Calculated properties

* ordered Mo$_{0.25}$W$_{0.75}$Te$_2$ (Imm2, no. 44), -0.75% [001] uniaxial strain: rev-vdW-DF2 cell volume per atom 25.3 Å³ per atom
* CsCl-type cesium iodide, at 1.5 GPa: DFT-LDA cell volume per atom 40.4 Å³ per atom [measured: CsI (Pm-3m) at ambient pressure: volume = 47.62 Å³/atom (diffraction)]
* ScGe$_2$SbTe$_5$ (P3m1, no. 156): rev-vdW-DF2 cell volume per atom 29.2 Å³ per atom
* AlCuAg (P3m1, no. 156): DFT (PBEsol) cell volume per atom 14.5 Å³ per atom
* ReWO$_6$ (P4/mmm, no. 123): DFT (PBEsol) cell volume per atom 13.6 Å³ per atom
* Al$_8$CuAg$_3$ (C222, no. 21), biaxially strained by +1.6% in the (001) plane: EAM (force field) cell volume per atom 18.0 Å³ per atom
* Si (Ia-3), at 3 GPa: EDIP (force field) cell volume per atom 18.3 Å³ per atom [measured: Si (Ia-3) at ambient pressure: volume = 18.26 Å³/atom (diffraction)]
* Nb$_2$Te$_5$ (Cmmm, no. 65): MACE-MPA-0 (machine-learned potential) cell volume per atom 35.6 Å³ per atom
* WZrS3Se (P3m1): rev-vdW-DF2 cell volume per atom 20.8 Å³ per atom
* PbSiGe$_2$ (Pmm2, no. 25): DFT (PBEsol) cell volume per atom 26.0 Å³ per atom
* Mo$_2$W$_5$ (Fmmm, no. 69), biaxially strained by -1.5% in the (001) plane: PET-OMat-S (machine-learned potential) cell volume per atom 15.8 Å³ per atom
* 3R-WS2 (R3m), +1% biaxial strain in the (10-10) plane: optB88-vdW cell volume per atom 18.6 Å³ per atom [measured: unstrained WS2 (R3m): volume = 17.74 Å³/atom (diffraction)]